Computed values

1. 2H delafossite CuGaO2: PBEsol calculated band gap 0.95 eV; vs experiment: CuGaO2 (Pna21): band gap = 1.47 eV (powder, diffuse reflectance absorption edge)
2. Li2AgSn (Fm-3m), on the lattice of Rh2AgSn: HSE06 calculated band gap 0.00 eV
3. Au3Al2RhS6 (C2/m, No. 12): r2SCAN mean electronic relative permittivity 8.709, long-wavelength refractive index (mean over directions) 2.951
4. HfV2WN4 (Pmm2, No. 25): PBEsol formation energy -1.13 eV/atom
5. CdHgSTe (Pmm2, No. 25): HSE06 calculated band gap 0.31 eV
6. KRbNa2Se2 (P4mm, No. 99): PBEsol static dielectric constant 9.0
7. ScNiGa5 (P4/mmm, No. 123): r2SCAN formation energy -0.47 eV/atom
8. NbCd3 (Pm-3m, No. 221): r2SCAN volume 19.5 Å³/atom; vs experiment: volume = 18.72 Å³/atom (diffraction)
9. CsMg4P3 (P4/mmm, No. 123), fixed CsMg4As3 cell: r2SCAN mean distance to the nearest neighbour 2.764 Å, mean distance from the P site to its first shell of neighbours 2.656 Å
10. YNbO4 (C2/m, No. 12): r2SCAN calculated band gap 3.84 eV; vs experiment: YNbO4 (C2/c): optical gap = 4.1 eV (absorbance spectrum)
11. CrNiO3 (R-3, No. 148): r2SCAN volume 9.4 Å³/atom
12. Cs2NiBr5 (I4mm, No. 107): r2SCAN hole mass (harmonic mean over directions) 1.361 m_e, shear modulus (Hill average) 5.45 GPa, Young's modulus (Hill average) 14.02 GPa, elastic constant C11 16.51 GPa, elastic constant C12 6.54 GPa, elastic constant C13 8.96 GPa
13. W2MoGeC4 (P3m1, No. 156), biaxial ε_∥ = +1%, (11-20) plane: PET-OMat-S (machine-learned potential) volume 12.9 Å³/atom
14. VW2C2N (Amm2, No. 38): HSE06 formation energy -0.47 eV/atom
15. Ca2Zn3STe4 (R3m, No. 160): HSE06 calculated band gap 2.05 eV
16. BeCd2ZnS4 (R3m, No. 160), -2.4% strain applied along the [11-20] axis: r2SCAN lowest optical phonon at the zone centre (negative if imaginary) 30.60 cm⁻¹, mean electronic relative permittivity 5.412, long-wavelength refractive index (mean over directions) 2.326